First-principles data

Experimentally, GaSe (P63/mmc) has a volume of 24.13 Å³/atom (diffraction). r2SCAN+rVV10 predicts that beta-GaSe (P63/mmc) has an average volume per atom of 25 Å^3/atom. r2SCAN predicts that Pt3Ag4 (C2/m, monoclinic) has an average volume per atom of 16 Å^3/atom.